## Cu6AlSn (space group P-6m2)
LAK results
DOS within ~0.2 eV of EF: 0.295 states/eV per atom

## wurtzite-kesterite Cu2ZnSiS4, -1.5% [100] uniaxial strain
r²SCAN results
average electron effective mass: 0.25 m_e

## In4NAs3 (space group Pmm2)
BEEF-vdW results
DOS within ~0.2 eV of EF: 0.050 states/eV per atom

## Cu2TiTe3 (space group P21/m)
r2SCAN+D3(BJ) results
atomic volume: 24.0 Å³/atom
lab value: Cu2TiTe3 (C2/m): volume = 22.98 Å³/atom (diffraction)

## Li2CdGeS3Se (space group Cm)
GGA-PBEsol results
ΘD (elastic): 258.8 K

## ReSSe (space group Pm)
rev-vdW-DF2 results
DOS within ~0.4 eV of EF: 0.309 states/eV per atom

## ordered Al2Te1.5S1.5 (space group Cm)
GGA-PBEsol results
atomic volume: 27.2 Å³/atom

## BaZnGa2In (space group I-4m2), lattice fixed to that of BaZnGa2Al
SOGGA results
calculated VBM–CBM gap: 0.00 eV

## Ta2V3W (space group R-3m)
PET-OMAD-S (machine-learned potential) results
compression modulus: 200 GPa

## WCu (space group Pmma), lattice fixed to that of WIr
GGA-PBEsol results
DOS within ~0.2 eV of EF: 0.666 states/eV per atom
mean Fermi velocity ⟨vF⟩: 4.349 10⁵ m/s

## NiAs-type IrSn, external pressure of 12 GPa
SG4 results
atomic volume: 18.1 Å³/atom
lab value: IrSn (P63/mmc) at ambient pressure: volume = 19.05 Å³/atom (diffraction)

## TaZn (space group P4/nmm)
r2SCAN+rVV10 results
remark: doubtful: it includes the strain energy of another functional's geometry
formation energy: 0.19 eV atom⁻¹

## Cs2RbCoO6 (space group Fm-3m)
rev-vdW-DF2 results
magnetization M: 0.60 Bohr magnetons per atom

## SrV2O4 (space group Cmcm)
r²SCAN results
atomic volume: 11.2 Å³/atom

## La2BiTe (space group Cmme)
r2SCAN+SOC results
atomic volume: 35.5 Å³/atom

## Ag4CuIn5 (space group P3m1)
PET-OMat-S (machine-learned potential) results
formation energy: 0.05 eV atom⁻¹

## Hf3NbC2Si2 (space group P3m1), +3% [1-100] uniaxial strain
GGA-PBEsol results
DOS within ~0.2 eV of EF: 0.428 states/eV per atom
strain energy: 6.581 meV atom⁻¹
uniaxial stress σ (positive in tension): 5.409 GPa

## KAgHgS2 (space group C2/m), +3% (010) biaxial strain, out-of-plane dimension fixed
r²SCAN results
remark: doubtful
directionally averaged hole effective mass (harmonic mean): 0.351 m_e

## OsO4 (space group C2/c), external pressure of 1.5 GPa
GW (G0W0@r2SCAN) results
calculated VBM–CBM gap: 6.32 eV

## Se2O (space group C2)
rev-vdW-DF2 results
calculated VBM–CBM gap: 0.81 eV

## L21 Ni2CuSn
r²SCAN results
unit-cell edge length a: 5.916 angstrom
density: 9.612 g cm⁻³
average nearest-neighbor distance: 2.562 angstrom
minimum distance from Sn to its nearest neighbors: 2.562 angstrom
longest Sn–X distance (X = first-shell neighbor): 2.562 angstrom
lab value: a = 5.934 Å (D0_3)

## Cs2Te3 (space group Cmc21), +2% axial strain along [100] at fixed cross-section
HSE06@PBE results
calculated VBM–CBM gap: 1.09 eV

## MnCl2 (space group Cmc21)
HSE results
highest spin moment of any atom: 4.622 Bohr magnetons

## CsCuCoS2 (space group I-4m2), +4.5% axial strain along [001] at fixed cross-section
optB86b-vdW results
magnetization M: 0.54 Bohr magnetons per atom